| compound | space group | system | theory | result | expt. |
|---|---|---|---|---|---|
| RbLiPtF₆ | P312 | - | r2SCANh | calculated smallest direct gap 4.577 eV | - |
| HgN₂ | C2/m | pressurized to 0.5 GPa | MN15 | calculated smallest direct gap 1.767 eV | - |
| ZnIn₂GeO₆ | R3 | -2.4% uniaxial deformation along [0001] | MN15 | calculated smallest direct gap 5.435 eV | - |
| CdAuF₅ | P1̄ | biaxial ε∥ = -1.5%, (001) plane | GW (G0W0@HSE06) | calculated smallest direct gap 7.124 eV | - |
| AuNCO | Cmcm | pressurized to 8 GPa | HSE06+D3 | calculated smallest direct gap 1.743 eV | - |
| Pb₅Se₄Te | P6̄m2 | - | DFT-HSE06 | calculated smallest direct gap 1.225 eV | - |
| PtSeS | Pm | Pm ordering, 46% unlike pairs | HSE06+D3 | calculated smallest direct gap 1.457 eV; energy relative to the P2/m order with 67% unlike pairs 5.926 meV/atom | - |
| B-tantalum pentoxide | - | uniaxially strained by +2.25% along [100], zero transverse strain | DFT-r2SCAN | calculated smallest direct gap 3.597 eV | unstrained Ta2O5 (Amm2): band gap 4.0 eV (powder, diffuse reflectance) |
| CsAgO₂ | Cmcm | - | DFT-HSE06 | calculated smallest direct gap 3.029 eV | - |
| tin(II) bromide (SnBr₂) | P3̄m1 | - | DFT-HSE06 | calculated smallest direct gap 2.803 eV | SnBr2 (Pnma): band gap 3.4 eV |
| chalcopyrite AgAlSe2 | I-42d | +0.8% uniaxial strain along [110] | DFT-HSE06 | calculated smallest direct gap 2.346 eV; median energy of the optical transitions 6.607 eV; energy relative to the unstrained cell 0.250 meV/atom; uniaxial stress, positive in tension 0.448 GPa | unstrained AgAlSe2 (I-42d): band gap 2.55 eV |
| InGeP | P3m1 | -1.5% biaxial strain in the (0001) plane | DFT-HSE06 | calculated smallest direct gap 0.930 eV; energy relative to the unstrained cell 6.118 meV/atom; mean in-plane stress, positive in tension -2.459 GPa | - |
| Ag₅FCl₄ | I4/mmm | biaxial ε∥ = +1.2%, (001) plane | DFT-PBEsol | calculated smallest direct gap 1.157 eV | - |
| C₈H₄N₂S₂ | P2₁/c | pressurized to 6 GPa | SG4 | calculated smallest direct gap 2.577 eV | - |
| Ga₄BP₅ | R3m | pressurized to 6 GPa | DFT-PBEsol | calculated smallest direct gap 0.762 eV | - |
| Mo₃WTe₈ | Imm2 | biaxial ε∥ = -0.75%, (010) plane | r2SCANh | calculated smallest direct gap 1.502 eV | - |